Measurements on Al (Fm-3m) find a volume of 16.60 Å³/atom (diffraction). According to DFT (PBEsol), hcp aluminum (P6₃/mmc) has an atomic volume of 16.3 Å3/atom.